According to r²SCAN, CuCrTe2 (space group R3m, #160) has an average volume per atom of 24 Å3/atom.

At the r2SCAN+rVV10 level, CaSiO2(OH)2 (space group Cc, #9) shows an average volume per atom of 10 Å3/atom. Experimentally, CaSiO2(OH)2 (Fdd2) has a volume of 10.29 Å³/atom (diffraction).